TaSiC₂ [P3m1], P3m1 ordering, 25% unlike pairs by DFT (PBE) -> volume 12 Å³ per atom
CdSn5Se6 [Cmm2] by DFT (LDA) -> volume 25 Å³ per atom
Nb₃W₄Mo [Cmm2], +2% (001) biaxial strain by DFT (PBE) -> volume 17 Å³ per atom
rock-salt GaP [Fm-3m] by DFT (PBE) -> volume 17 Å³ per atom; vs experimental value: GaP (F-43m): volume 20.24 Å³/atom (diffraction)
fluorite-type SrCl₂ by DFT (r2SCAN) -> volume 29 Å³ per atom; vs experimental value: volume 28.23 Å³/atom (diffraction)
ZrNb3Si2Ge2 [Pmm2] by PET-OMat-S (machine-learned potential) (remark: doubtful: it relaxed to a cell whose proportions differ from the given one's by over 8%) -> volume 17 Å³ per atom
CuZnS₂ [C2/m] by PW91 -> volume 17 Å³ per atom
ScInN2 [Cmmm] by DFT (PBE) -> volume 12 Å³ per atom
Cr₂CN [P-6m2], -1.2% (10-10) biaxial strain by PET-OMat-S (machine-learned potential) -> volume 8 Å³ per atom
InGaSe₂ [R3m], +1% (0001) biaxial strain by PBE+D3(BJ) -> volume 27 Å³ per atom
Ti3Hf2C2N3 [R3m], +2.4% biaxial strain in the (0001) plane by DFT (r2SCAN) -> volume 11 Å³ per atom
Ga5Al3Se8 [P3m1] by r2SCAN+D3(BJ) -> volume 25 Å³ per atom
GaSc₅N₆ [Cm] by PET-MAD-S 1.6 (machine-learned potential) -> volume 13 Å³ per atom
Au₄GaPb [R3], under 3 GPa by SevenNet-l3i5 (machine-learned potential) -> volume 20 Å³ per atom
ScMn₃Ga₇ [C2] by DFT (PBE) -> volume 16 Å³ per atom
cubic perovskite BaNbO3 [Pm-3m] by DFT (PBEsol) -> volume 14 Å³ per atom; vs experimental value: volume 13.18 Å³/atom (diffraction)
Si [Pm-3m], at 10 GPa by DFT (PBEsol) -> volume 15 Å³ per atom; vs experimental value: Si (Fd-3m) at ambient pressure: volume 20.02 Å³/atom (diffraction)
Sn₃Ge₂C₉ [R3m] by vdW-DF2 -> volume 14 Å³ per atom
VAl₂ [I4/mmm] by SevenNet-0 (machine-learned potential) (remark: not the ground state; doubtful: it relaxed to a cell whose proportions differ from the given one's by over 8%) -> volume 15 Å³ per atom
Sn₄GeSi₃ [Pmm2], -2.4% (010) biaxial strain by PET-OMat-S (machine-learned potential) -> volume 27 Å³ per atom
Pb₃HfTi₂O₉ [Cmmm] by DFT (PBEsol) -> volume 13 Å³ per atom
Pd3Pb2S2 [R-3m] by PET-MAD-S 1.6 (machine-learned potential) -> volume 21 Å³ per atom
Tc₂Al [I4/mmm] by DFT (PBEsol) -> volume 14 Å³ per atom
HfN [P63mc] by DFT (PBE) -> volume 15 Å³ per atom; vs experimental value: HfN (Fm-3m): volume 11.53 Å³/atom (diffraction)
Pd3Ni [C2/c] by EAM (force field) -> volume 14 Å³ per atom
SnSi₃ [P3m1] by DFT (PBEsol) -> volume 23 Å³ per atom
YTaO₄ [P-4m2] by DFT (PBE) -> volume 12 Å³ per atom; vs experimental value: YTaO4 (P2/c): volume 12.22 Å³/atom (diffraction)
Pt [Fm-3m] by CHGNet 0.3.0 (machine-learned potential) -> volume 16 Å³ per atom; vs experimental value: volume 15.09 Å³/atom (diffraction)
hexagonal MoTe₂, ε_[1-100] = +3.6%, uniaxial by rVV10 -> volume 27 Å³ per atom; vs experimental value: unstrained MoTe2 (P63/mmc): volume 24.96 Å³/atom (diffraction)
Ag₂S [Cmcm], -1.5% (001) biaxial strain by DFT (PBEsol) -> volume 19 Å³ per atom; vs experimental value: unstrained Ag2S (P21/c): volume 18.95 Å³/atom (diffraction)
HfNbC₂ [R-3m] by DFT (PBE) -> volume 12 Å³ per atom
AgNbO₃ [R-3] by DFT (PBE) -> volume 14 Å³ per atom; vs experimental value: AgNbO3 (Pbcm): volume 12.15 Å³/atom (292 K, diffraction)